Calculated properties

Formula; Space group; Case; Method; Result; measured
Ta5NbC6; No. 12; neutral C vacancy defect (Vac(C)); r²SCAN; M_tot(with vacancy) − M_tot(pristine) 0.00 μ_B; -
copper(I) gallium oxide; No. 115; -; r²SCAN; "volumetric mass density 5.86 g/cc; decomposition energy (negative if stable) 194 meV atom⁻¹; cohesive energy (E_coh) 4.42 eV per atom"; CuGaO2 (R-3m): density = 6.034 g/cm³ (X-ray)
MgAl2Ge2N4; No. 164; -; r²SCAN; volume 12.5 A^3/atom; -
LiPdCuSn; No. 216; (110) facet; r²SCAN; ΔE_ads of undissociated H2 at the r²SCAN level -0.06 eV; -
Mg7Cu8CdP8; No. 6; -; r²SCAN; E_f -0.44 eV per atom; -
Ti7Sn3O20; No. 65; -; DD-r²SCANH with spin-orbit coupling; Eg^dir − Eg (DD-r2SCANH) 0.00 eV; -
Ga3AlP4; P-43m; (310) surface; r²SCAN; E_surf 1.17 J m⁻²; -
B2 TiRu; -; -; r²SCAN; "⟨γ⟩_Wulff 2.92 J m⁻²; dominant facet family's share of the equilibrium crystal shape (ECS) area 46 %; flatness of the equilibrium crystal shape 1; Wulff shape elongation 1; sphericity Ψ of the equilibrium particle shape 0.97; formation energy of a 5 nm nanoparticle -0.515 eV per atom"; -
copper(II) tantalate; No. 71; -; r²SCAN+U; net spin moment 0.00 μB/atom; -
Pd2AuIn; I4/mmm; -; r²SCAN; volume 16.7 A^3/atom; -
Sr9Ir5O24; No. 167; -; r²SCAN; E_f -1.98 eV per atom; -
diopside (calcium magnesium disilicate); No. 15; -; a hybrid's calculation of manganese's light (HSE06 ΔSCF on r²SCAN+U's structure, scaled to measurement); Mn²⁺ photoluminescence (PL) energy 1.81 eV; -